Calculated properties

compound & space group & system & expt. & functional & remark & atomic volume [A^3/atom] \\
\hline
monoclinic Nb2YLaO8 & P2, No. 3 & +0.75% (100) biaxial strain & - & DFT-r2SCAN & - & 13.1 \\
orthorhombic AgW6 & Fmmm, No. 69 & +1.6% (100) biaxial strain & - & DFT-PBE & - & 16.8 \\
cubic SnK2Br6 & - & - & - & DFT-PBE & - & 35.7 \\
trigonal HfV5CN5 & P3m1, No. 156 & - & - & PET-OMAD-S (machine-learned potential) & - & 9.0 \\
trigonal TiO2 & P3_221, No. 154 & - & TiO2 (P42/mnm): volume 10.38 Å³/atom (diffraction) & DFT-PBE & - & 20.2 \\
hexagonal B2NSb & P-6m2, No. 187 & - & - & rev-vdW-DF2 & - & 15.4 \\
tetragonal ZnAgZrC2 & I-4m2, No. 119 & -0.8% (001) biaxial strain & - & revPBE & - & 19.3 \\
tetragonal ZnAuMn2 & P4/mmm, No. 123 & - & - & PET-OMat-S (machine-learned potential) & - & 15.3 \\
3R-MoSSe & R3m & +2% biaxial strain in the (0001) plane & - & PBE+D3(BJ) & - & 18.9 \\
trigonal SrBa2O3 & P-3m1, No. 164 & external pressure of 4 GPa & - & rigid-ion Morse (force field) & - & 18.4 \\
Ba2ZrTiO6 & P4mm & - & - & rigid-ion Morse (force field) & doubtful & 13.8 \\
trigonal Zn3MgO4 & P3m1, No. 156 & - & - & DFT-PBEsol & - & 11.9 \\
tetragonal PtAl2 & I4/mcm, No. 140 & - & PtAl2 (Fm-3m): volume 17.20 Å³/atom (diffraction) & EAM (force field) & doubtful: it relaxed to a cell whose proportions differ from the given one's by over 8% & 16.7 \\
trigonal Mo2W2S3Se5 & P3m1, No. 156 & external pressure of 2 GPa & - & GFN1-xTB (tight binding) & - & 17.8 \\
cubic perovskite TiSrO3 & - & - & volume 11.91 Å³/atom (diffraction) & DFT-PBE & - & 12.3 \\
orthorhombic GaInSeTe & Fmmm, No. 69 & - & - & MACE-MPA-0 (machine-learned potential) & - & 29.6 \\
tetragonal AlTiN2 & P-4m2, No. 115 & - & - & DFT-PBE & - & 11.5 \\
Nb2W5 & C2/m & +1% uniaxial strain along [100] & - & MACE-MPA-0 (machine-learned potential) & - & 16.7 \\
tetragonal NbAlSr2O6 & P4/mmm, No. 123 & - & - & DFT-PBEsol & - & 11.9 \\
monoclinic SnHfCd4O8 & P2/m, No. 10 & +1% (010) biaxial strain & - & DFT-PBE & - & 13.5 \\
orthorhombic CuIrMoW & Pmm2, No. 25 & - & - & SevenNet-0 (machine-learned potential) & - & 14.5 \\
rhombohedral SnCs2Cl3I3 & R3m, No. 160 & - & - & DFT-PBEsol & - & 38.5 \\
rhombohedral TiHfMn2O6 & R3, No. 146 & - & - & SevenNet-l3i5 (machine-learned potential) & - & 11.7 \\
tetragonal Ni3Pd3FeMn & P-4m2, No. 115 & - & - & PET-OMat-S (machine-learned potential) & - & 13.1 \\
cubic PtMnAs & F-43m, No. 216 & antiferromagnetic order between adjacent (111) planes & - & DFT-PBEsol & - & 17.4 \\
tetragonal Zr2GeSiO8 & P-4m2, No. 115 & - & - & DFT-PBEsol & - & 24.5 \\
orthorhombic Cu2Co3 & Immm, No. 71 & [100] axis strained uniaxially by -1.6% & - & MEAM (force field) & - & 11.5 \\
beta-K2SO4-type Ba2SiO4 & - & +0.75% (010) biaxial strain & unstrained Ba2SiO4 (Pnma): volume 15.84 Å³/atom (diffraction) & PET-OMAD-S (machine-learned potential) & - & 15.9 \\
rhombohedral FeTiLa2O6 & R-3, No. 148 & +2% (0001) biaxial strain & - & DFT-PBEsol & - & 12.2 \\
orthorhombic In2La & Imma, No. 74 & - & - & optB88-vdW & - & 29.0 \\
Li3N & P6/mmm & -1% biaxial strain in the (0001) plane & unstrained Li3N (P6/mmm): volume 11.36 Å³/atom (diffraction) & DFT-r2SCAN & - & 10.7 \\
cubic LiCs2SbI6 & Fm-3m, No. 225 & -1.5% (001) biaxial strain & - & DFT-PBEsol & - & 40.1 \\